Calculated properties

Crystal; Symmetry; Case; Method; Remark; Result; experimental value
Li4Au2PbSn; R3m; -; MACE-MPA-0 (machine-learned potential); -; elastic constant C44 18.03 GPa; -
SnTiPb2O6; #123; -; GGA-PBE; without LO-TO splitting; highest optical phonon frequency at Γ 674 cm-1; -
GaB5P3As3; #156; uniaxially strained by +0.5% along [0001]; r²SCAN; -; average DOS within approximately ±0.4 eV of the Fermi level 0.144 states/eV per atom; -
Sn2PtSe6; P-3m1; +1.2% uniaxial strain along [11-20]; PBE+D3(BJ); -; atomic volume 23.5 Å³ per atom; -
beta-tin monosulfide; #63; uniaxially strained by -1.2% along [001]; DFT-LDA; -; atomic volume 22.6 Å³ per atom; unstrained SnS (Pnma): volume 24.54 Å³/atom (diffraction)
ordered CoNiAs1.5P0.5; #25; external pressure of 20 GPa; GGA-PBEsol; -; average DOS within approximately ±0.2 eV of the Fermi level 0.539 states/eV per atom; -
Mo3Ti; #166; -; GGA-PBE; -; "average DOS within approximately ±0.2 eV of the Fermi level 0.806 states/eV per atom; mean magnitude of the group velocity on the Fermi surface 5.312 10⁵ m/s"; -
barium antimonate (BaSb2O6); #162; +1.6% (0001) biaxial strain; GGA-PBE; -; computed band gap 2.71 eV; -